| Crystal | Symmetry | Case | lab value | Theory | Remark | Result |
|---|---|---|---|---|---|---|
| Co2Si-type dinickel germanide (100) surface | - | 10.3 Å slab | - | PBEsol | doubtful: it includes the strain energy of another functional's geometry | surface energy 1.58 J/m2 |
| ZnCdTe2 | P-4m2 | Hg substituting for Zn, 1 in 8 | - | PBE0@PBE | - | computed widest gap near the Fermi level 2.505 eV; computed gap between filled and empty levels 2.505 eV |
| SiGe | Pmna | (100) surface, 7.9 Å film, hydrogen-capped | - | PET-OMAD-S (machine-learned potential) | - | surface energy relative to the bulk and H2 molecules 0.226 J/m² |
| In<sub>2</sub>O<sub>3</sub> (indium oxide) | C2/m, #12 | (110) slab, 9.5 Å slab | In2O3 (Ia-3): ionisation energy 8.15 eV | LAK | - | ionization potential 6.28 eV |
| LaYTa2O8 | C2 | neutral Ta vacancy (site 1 of 2), 24-atom cell | - | PBEsol | - | net spin moment of the cell 5 μB; largest spin moment on one atom 0.879 μB |
| Al<sub>2</sub>BP<sub>3</sub> | I-4m2, #119 | - | - | HSE06 | - | computed widest gap near the Fermi level 1.572 eV; computed gap between filled and empty levels 1.572 eV |
| Si (silicon) | - | (111) slab, H-terminated 12.5 Å slab | - | rSCAN | doubtful: it includes the strain energy of another functional's geometry | surface energy relative to the bulk and H2 molecules 0.101 J/m² |
| ordered Mg<sub>0.5</sub>Zn<sub>0.5</sub>O | P4/mmm, #123 | neutral Zn vacancy defect (Vac<sub>Zn</sub>), 32 atoms per supercell | - | HSE06+D3(BJ) | doubtful | net spin moment of the cell 1.995 μB |
| In4Sn | C2/m | - | - | PBE | - | lattice constant a 5.611 Å; lattice constant b 3.536 Å; lattice constant c 13.66 Å; density 7.083 g/cm³; mean distance to the nearest neighbour 3.299 Å; β of the conventional cell 90.94 ° |
| rock salt nickel oxide (001) surface | - | 4.1 Å slab | NiO (Fm-3m): ionisation energy 5.4 eV | LDA+U | not the ground state | ionization potential 4.72 eV |
| LuBi<sub>2</sub>O<sub>4</sub>Cl | P4/mmm, #123 | - | a = 3.823, c = 8.856 Å (powder X-ray diffraction) | PBE | - | lattice constant a 3.855 Å; lattice constant c 9.042 Å |
| Cu2GaAlS4 | I-4 | Cd substituting for Al, 1 in 4 | - | PBE | - | lattice constant a 5.366 Å; lattice constant c 10.76 Å; mean distance from the doped site to its 4 nearest neighbours 2.507 Å; change in volume per atom 1.989 % |
| epsilon-FeSi | P213 | P substituting for Si, 6.25% P | - | PBEsol | - | net spin moment of the cell 1 μB; largest spin moment on one atom 0.091 μB |
| BaCdPF (100) surface | P4/nmm, #129 | 10.9 Å slab | - | r2SCAN | - | ionization potential 3.75 eV |
| Pt<sub>2</sub>Ni<sub>2</sub>GeSi | P3m1, #156 | - | - | SevenNet-l3i5 (machine-learned potential) | - | formation energy -0.44 eV/atom |
| 1T-tantalum disulfide | - | - | - | WC | - | density of states within about 0.2 eV of the Fermi level 0.468 states/eV per atom; mean Fermi velocity 5.586 10⁵ m/s |
| ZnO (zinc oxide) | - | (10-10) slab, 8.4 Å slab | ionisation energy 7.82 eV ((10-10) face) | HSE06@PBE | - | ionization potential 7.34 eV |
| Li<sub>3</sub>AgAuF<sub>5</sub> | Imm2, #44 | - | - | r2SCAN | doubtful: it includes the strain energy of another functional's geometry | formation energy -2.18 eV/atom |
| TiTaO<sub>4</sub> (110) surface | I4<sub>1</sub>md, #109 | 9.5 Å slab | - | HSEsol | - | magnetic moment 0.17 μB/atom |
| InBi | P4/nmm | (001) surface, 10.0 Å film | - | PBE | doubtful | density of states within about 0.2 eV of the Fermi level 0.346 states/eV per atom |
| ordered Hf<sub>0.6</sub>Zr<sub>0.4</sub>N | C2/m, #12 | neutral Hf-on-Zr antisite defect (Hf<sub>Zr</sub>), 30 atoms per supercell | - | PBE | - | mean outward shift of the defect site's first shell of neighbours -0.044 Å; largest shift of a host atom 0.049 Å |
| BN (boron nitride) | Fmm2, #42 | free-standing 2D crystal, layer number N = 1 | - | LDA | - | cleavage energy 0.15 J/m2 |
| CoNiSi<sub>2</sub> | Pmc2<sub>1</sub>, #26 | neutral Si vacancy defect (Vac<sub>Si</sub>) (next to 2 Co, 4 Ni and 2 Si), 32 atoms per supercell | - | PBEsol | - | mean outward shift of the defect site's first shell of neighbours -0.007 Å; largest shift of a host atom 0.142 Å |
| ordered W<sub>0.75</sub>Mo<sub>0.25</sub> (010) surface | P2<sub>1</sub>/m, #11 | 8.9 Å slab | - | PBEsol | - | surface energy 3.44 J/m2 |